{"compound": "lanthanum lutetium aluminum oxide (LaLuAl2O6)", "space_group": "I-42m, tetragonal", "system": "under biaxial strain of +1% in the (001) plane", "method": "PBEsol0", "calculated band-gap energy [eV]": 6.12}
{"compound": "HfPbSi2N4O2", "space_group": "P1, triclinic", "method": "HSE06@PBE", "calculated band-gap energy [eV]": 2.64}
{"compound": "PbZrO3 (lead zirconium oxide)", "space_group": "Amm2, orthorhombic", "system": "under biaxial strain of -2.4% in the (001) plane", "method": "HSEsol", "calculated band-gap energy [eV]": 3.61}
{"compound": "Sb3V3N8", "space_group": "Pm, monoclinic", "method": "PBEsol", "calculated band-gap energy [eV]": 0.69}
{"compound": "MgCdHgS3", "space_group": "P3m1", "method": "HSE06@PBE", "calculated band-gap energy [eV]": 1.70}
{"compound": "ZnO (zinc(II) oxide)", "system": "uniaxially strained by +1% along [11-20]", "method": "PBE", "calculated band-gap energy [eV]": 0.72, "observed": "unstrained ZnO (wurtzite, P63mc): band gap = 3.37 eV (bulk)"}
{"compound": "Cd2SeTe", "space_group": "P-4m2, tetragonal", "system": "under biaxial strain of +1% in the (001) plane", "method": "HSE06@PBE", "calculated band-gap energy [eV]": 1.24}
{"compound": "aluminum gallium magnesium sulfide (AlGaMgS4)", "system": "2D sheet", "method": "HSE06", "calculated band-gap energy [eV]": 0.00}
{"compound": "SnGe2Si3N8", "space_group": "C2, monoclinic", "method": "WC", "calculated band-gap energy [eV]": 2.30}
{"compound": "tin magnesium oxide (SnMgO2)", "space_group": "P4/nmm, tetragonal", "method": "LDA", "calculated band-gap energy [eV]": 1.37}
{"compound": "zirconium tungsten molybdenum nitride (ZrWMo2N4)", "space_group": "P-3m1, trigonal", "method": "PW91", "calculated band-gap energy [eV]": 0.00}
{"compound": "magnesium cadmium tin oxide (MgCdSn2O6)", "space_group": "R3, rhombohedral", "system": "under biaxial strain of +2% in the (0001) plane", "method": "GW (G₀W₀@PBE)", "calculated band-gap energy [eV]": 2.59}
{"compound": "intermetallic CaMg4Zr", "space_group": "P-6m2, hexagonal", "method": "revPBE", "calculated band-gap energy [eV]": 0.00}
{"compound": "NbCl2Br2", "space_group": "Cm", "method": "r2SCAN", "calculated band-gap energy [eV]": 1.12}
{"compound": "H", "space_group": "Cmmm", "system": "+1.5% shear strain between [010] and [100]", "method": "GW (G₀W₀@LDA)", "calculated band-gap energy [eV]": 14.09, "observed": "unstrained H2 (P63/mmc): band gap = 14.5 eV (vacuum-ultraviolet absorption)"}
{"compound": "B6N5P", "space_group": "Cm", "system": "-2% biaxial strain in the (010) plane", "method": "AM05", "calculated band-gap energy [eV]": 1.49}
{"compound": "TiO2 (titania)", "space_group": "P3121, trigonal", "system": "uniaxially strained by +1.6% along [1-100]", "method": "HSEsol", "calculated band-gap energy [eV]": 4.93, "observed": "unstrained TiO2 (phase not stated): band gap = 3.0 eV (bulk)"}
{"compound": "K2AgSbBr6", "space_group": "Fm-3m, cubic", "method": "HSE06@PBE", "calculated band-gap energy [eV]": 1.54}
{"compound": "calcium scandium vanadium oxide (Ca2ScVO6)", "space_group": "P21/c, monoclinic", "method": "PBE", "calculated band-gap energy [eV]": 0.00}
{"compound": "AlP", "space_group": "P-6m2", "method": "PBEsol", "calculated band-gap energy [eV]": 0.00, "observed": "AlP (phase not stated): band gap = 2.45 eV (approximate)"}
{"compound": "niobium molybdenum nitride (NbMoN2)", "space_group": "P-6m2, hexagonal", "method": "LAK", "calculated band-gap energy [eV]": 0.00}
{"compound": "SnGeSe4", "space_group": "Cmmm, orthorhombic", "method": "HSE06", "calculated band-gap energy [eV]": 0.00}
{"compound": "intermetallic TaNbCo4", "space_group": "R-3m, rhombohedral", "system": "-3% strain along the [1-100] axis, no transverse cell relaxation", "method": "PBEsol", "calculated band-gap energy [eV]": 0.00}
{"compound": "K10N3Br", "space_group": "P-6m2, hexagonal", "method": "r2SCAN", "calculated band-gap energy [eV]": 0.00}